Computed values

HSE06 gives SrMnPb in P4/nmm (on the lattice of SrMnGe) a theoretical energy band gap of 0.0 eV.
PBEsol predicts that Ta8Mo in I4/mmm has a unit cell dimension a of 9.807 angstrom, a unit cell dimension c of 3.250 angstrom, a ρ_calc of 16.40 g/cm3 and an average nearest-neighbor distance of 2.796 angstrom.
WC gives Co3Ni in P-6m2 (at 16 GPa) (remark: doubtful: differences from other cells or methods may come from unequal k-meshes, smearings or other settings) a magneto-crystalline anisotropy energy per atom (positive values indicate an easy axis) of 0.016 meV atom⁻¹ and a uniaxial magnetocrystalline anisotropy constant K_u (positive for easy axis) of 0.257 MJ/m³.
r2SCAN gives MnCoPd2Cu8 in I4mm a ρ_calc of 9.391 g/cm3, an average nearest-neighbor distance of 2.533 angstrom, a unit cell dimension a of 3.760 angstrom, a unit cell dimension c of 20.89 angstrom and an average of the 12 shortest interatomic distances from the Cu site of 2.569 angstrom.
HSE06+D3(BJ) gives C10H6B2F4N4 in C2/m (at 6 GPa) a theoretical energy band gap of 4.6 eV.
SevenNet-0 (machine-learned potential) gives ZrNbNi2Ge2 in Pmn21 a B_0 of 167 GPa.
r2SCAN predicts that Mo4CrMn3 in P4/mmm (remark: doubtful) has a cell volume per atom of 14 Å³/atom.
PBEsol predicts that Mg2Pt9Pd in P4/mmm has a near-Fermi-level density of states (DOS, window half-width ≈ 0.4 eV) of 0.860 states/eV per atom, an arithmetic mean of the Voigt and Reuss shear moduli of 89.52 GPa, an aggregate Young's modulus Y (VRH) of 237.8 GPa, a C11 of 309.8 GPa, a C12 of 192.9 GPa and a C13 of 188.9 GPa.
GW (G0W0 from PBEsol) predicts that calcium selenite in P21/c has a theoretical energy band gap of 6.3 eV.
PBEsol predicts that Ti2Zr2O in P4/mmm (on the lattice of Hf2Zr2O) has a B_0 of 95 GPa.
LDA gives Pd2Ni2GeTa in P4mm (remark: doubtful: it includes the strain energy of another functional's geometry) an E_form of -0.2 eV/atom.
r2SCAN+D3(BJ) gives YAlCl6 in C2 (+2% biaxial strain in the (001) plane) a strain energy E_s of 3.421 meV atom⁻¹ and a mean in-plane stress σ_∥ (positive = tensile) of 1.228 GPa.
PET-MAD-S 1.6 (machine-learned potential) predicts that WAlO4 in P-421m has a cell volume per atom of 10 Å³/atom. In the lab, WAlO4 (C2/m) shows a volume of 9.78 Å³/atom (diffraction).
LDA predicts that LiYbRhSb in F-43m has a near-Fermi-level density of states (DOS, window half-width ≈ 0.2 eV) of 4.228 states/eV per atom, an average v_F of 0.571 10⁵ m/s and a highest spin magnetic moment among all atomic sites of 0.000 μ_B.
PET-OMat-S (machine-learned potential) gives Sc4FeCo in P4/mmm a cell volume per atom of 19 Å³/atom.
OFR2 predicts that In5AlN4Sb2 in P3m1 (remark: doubtful: it includes the strain energy of another functional's geometry) has an E_form of -0.2 eV/atom.
PBEsol gives InTlF6 in R-3 a theoretical energy band gap of 2.7 eV.
HSE06 predicts that Mg2CdPbSeTe3 in Pm has an E_form of -0.8 eV/atom.
PET-OMat-S (machine-learned potential) predicts that LaYScGaC in Pmmm (+1.6% biaxial strain in the (001) plane, other dimensions held) has a strain energy E_s of 6.130 meV atom⁻¹ and a mean in-plane stress σ_∥ (positive = tensile) of 2.603 GPa.
SevenNet-0 (machine-learned potential) predicts that C15 NbCr2 in Fd-3m (-1% uniaxial strain along [110]) has a cell volume per atom of 14 Å³/atom. Measurements on unstrained NbCr2 (Fd-3m) find a volume of 14.13 Å³/atom (diffraction).
rVV10 predicts that C3H3BrN2O3 in P21/m (+1% biaxial strain in the (001) plane) has a theoretical energy band gap of 2.9 eV.
PBEsol predicts that Mn2Nb2Cr3Ru in Pmmm (remark: doubtful) has a cell volume per atom of 13 Å³/atom.
SevenNet-0 (machine-learned potential) gives Ni7Ir in P4/mmm an E_form of 0.1 eV/atom.
PBEsol gives MgLaNi2Sb2 in P-3m1 (on the lattice of MgLaNi2As2) a near-Fermi-level density of states (DOS, window half-width ≈ 0.2 eV) of 0.461 states/eV per atom.
HSE06 predicts that AgAu2AsTe4 in I-42m has a theoretical energy band gap of 0.0 eV.
MS2 gives H2TeAsF5 in P21 (remark: doubtful: it includes the strain energy of another functional's geometry) an E_form of -1.4 eV/atom.
PET-OMat-S (machine-learned potential) predicts that MnTa2Se4 in C2/m has a B_0 of 67 GPa.
SCAN gives Ir3Au in R-3m (remark: doubtful: it includes the strain energy of another functional's geometry) an energy relative to the I4/mmm phase of -193.9 meV atom⁻¹.
PBEsol predicts that K4TlInCl6 in C2/m (+0.5% biaxial strain in the (010) plane) has a theoretical energy band gap of 3.3 eV.
r2SCAN gives scheelite-type zirconium orthosilicate (at 8 GPa) a theoretical energy band gap of 4.9 eV. In the lab, ZrSiO4 (amorphous) at ambient pressure shows a band gap of 6.0 eV.
PBEsol predicts that LaMnIn5 in P4/mmm (-1% biaxial strain in the (100) plane) has a near-Fermi-level density of states (DOS, window half-width ≈ 0.2 eV) of 0.626 states/eV per atom, a spin polarization P close to the Fermi level of -30.52 %, a highest spin magnetic moment among all atomic sites of 2.787 μ_B, a strain energy E_s of 2.513 meV atom⁻¹ and a mean in-plane stress σ_∥ (positive = tensile) of -1.434 GPa.
PBEsol+D3(BJ) predicts that Au2Al2S3Te in C2 has an electron effective mass of 0.23 m0.